Crystal  Symmetry  Case  experiment  Method  Remark  Result
InFePBr  P4mm, no. 99  -  -  r2SCAN meta-GGA  -  calculated E_gap 0.00 eV
ThPt2Si2  I4/mmm, no. 139  -3.6% (100) biaxial strain, out-of-plane dimension fixed  -  r2SCAN meta-GGA  -  D(E) averaged from about 0.2 eV below to about 0.2 eV above EF 0.416 states/eV per atom; ΔE vs. the undeformed cell 67.17 meV atom⁻¹; mean in-plane stress σ∥ (positive = tensile) -18.27 GPa
1T-PtTe2  -  +2% uniaxial strain parallel to [0001]  -  rev-vdW-DF2  without LO-TO splitting  top zone-centre optical mode 164 cm⁻¹
CaNbO3  Pm-3m, no. 221  P = 20 GPa  -  GGA-PBEsol  -  V/N 11.6 Å3/atom
InAl3N4  P3m1, no. 156  -  -  HSE06@PBE  -  calculated lowest direct band-gap energy E_dir 2.582 eV
CrMoO6  -  two-dimensional (2D) nanosheet, in-plane strain: +0.5%, biaxial  -  r2SCAN meta-GGA  -  mean nearest-neighbour (NN) spacing 1.703 Å; separation of the outermost nuclei along the surface normal 6.005 Å; smallest first-neighbour distance of chromium 1.578 Å; longest Cr–X distance (X = first-shell neighbor) 1.598 Å
Ba2AlTaO6  Fm-3m, no. 225  -  -  RPBE  -  V/N 13.4 Å3/atom
B1 AlN  -  under biaxial strain of -1.5% in the (110) plane  -  CHGNet 0.3.0 (machine-learned potential)  -  ΔE vs. the undeformed cell 5.834 meV atom⁻¹; mean in-plane stress σ∥ (positive = tensile) -7.792 GPa
Ni15Al4Ge  P4/mmm, no. 123  -  -  GGA-PBEsol  -  net spin moment 0.14 μ_B/atom
low-temperature 2H-BaMnO3  -  +1% uniaxial strain parallel to [0001]  unstrained BaMnO3 (P63cm): volume 13.46 Å³/atom (diffraction)  GGA-PBEsol  -  V/N 13.8 Å3/atom
LaAuCoGe2  I-4m2, no. 119  -  -  PET-OMat-S (machine-learned potential)  -  lowest optical phonon frequency at Γ (imaginary shown as negative) 65.26 cm⁻¹
In2GaSb3  I-4m2, no. 119  -  -  GGA-PBE  -  bulk modulus B0 39 GPa
SnC  Fm-3m, no. 225  -  -  r2SCAN meta-GGA  doubtful: it includes the strain energy of another functional's geometry  energy difference ΔE with respect to the Imm2 phase 178.0 meV atom⁻¹
Li4ZnCd3As4  P-43m, no. 215  P = 6 GPa  -  MACE-MPA-0 (machine-learned potential)  -  V/N 18.6 Å3/atom
Ga2Al2AsP3  Fmm2, no. 42  -  -  PBE+D3(BJ)  -  V/N 21.1 Å3/atom
TiTaRu2  Fm-3m, no. 225  P = 3 GPa  -  revPBE  -  calculated E_gap 0.00 eV
Ni2In2SnSb  P-4m2, no. 115  -  -  MACE-MPA-0 (machine-learned potential)  -  shear modulus (VRH average) 30.59 GPa; Young's modulus (Voigt–Reuss–Hill average) 80.20 GPa; single-crystal elastic constant C11 108.7 GPa; single-crystal elastic constant C12 63.50 GPa; single-crystal elastic constant C13 43.55 GPa; single-crystal elastic constant C33 118.5 GPa
cubic SrTiO3  Pm-3m, no. 221  at the lattice parameters of BaTiO3  unstrained SrTiO3 (Pm-3m): bulk modulus 174 GPa  PET-OMAD-S (machine-learned potential)  -  bulk modulus B0 135 GPa
HfZr2CN2  P3m1, no. 156  -3% (11-20) biaxial strain, out-of-plane dimension fixed  -  LAK  -  D(E) averaged from about 0.2 eV below to about 0.2 eV above EF 0.256 states/eV per atom
PtPd2NiSi4  Pm  -  -  DFT-LDA  -  E_f -0.64 eV/atom
MgHg3Zn2S6  P3m1, no. 156  -2.25% uniaxial strain parallel to [0001]  -  MACE-MPA-0+D3(BJ) (machine-learned potential)  -  V/N 23.0 Å3/atom
SrCaTe2  P4/mmm, no. 123  -  -  GGA-PBEsol  -  single-crystal elastic constant C13 11.83 GPa; single-crystal elastic constant C33 90.23 GPa; single-crystal elastic constant C44 16.22 GPa; Poisson's ratio from the Hill-averaged bulk and shear moduli 0.245; longitudinal wave velocity of the polycrystalline aggregate 3.826 km/s; polycrystalline transverse sound velocity 2.223 km/s
NaHP2O6  R32, no. 155  -  -  GGA-PBEsol  -  calculated lowest direct band-gap energy E_dir 1.960 eV
BaSrHfTiO6  P4/nmm  -1.5% biaxial strain in the (001) plane  -  r2SCAN meta-GGA  -  V/N 13.1 Å3/atom